Computed values

Zn2MoO4(TeO3) (P2_1) by r²SCANh → calculated E_g (direct) 4.69 eV
trigonal caesium bismuth bromide, on the r2SCAN+rVV10 structure by G0W0@r²SCAN, plus r²SCAN's shift by spin-orbit coupling → calculated E_g (direct) 3.39 eV; vs measured: optical gap = 2.84 eV (at the exciton peak, at room temperature, by spectroscopic ellipsometry, on a single crystal)
Cs2SnP2Se6 (P2_1/c), on the r2SCAN+rVV10 structure by r²SCANh → calculated E_g (direct) 2.77 eV; vs measured: band gap = 2.06 eV (monoclinic)
Tl2SnS3 (C2/m), on the r2SCAN+rVV10 structure by CAM-B3LYP → calculated E_g (direct) 3.97 eV; vs measured: band gap = 1.44 eV (monoclinic)
dolomite CaMg(CO3)2 (R-3) by r²SCAN0 → calculated E_g (direct) 9.03 eV
Rb2CuVS4 (Fddd) by B3LYP → calculated E_g (direct) 2.92 eV
CsYTe3O8 (R-3) by HSE → calculated E_g (direct) 4.77 eV
Ag2MoO4 (Fd-3m) by optB88-vdW → calculated E_g (direct) 1.94 eV; vs measured: optical gap = 3.38 eV (the highest of five samples, the lowest being 3.30 eV, at an unstated temperature, by diffuse reflectance, on a powder)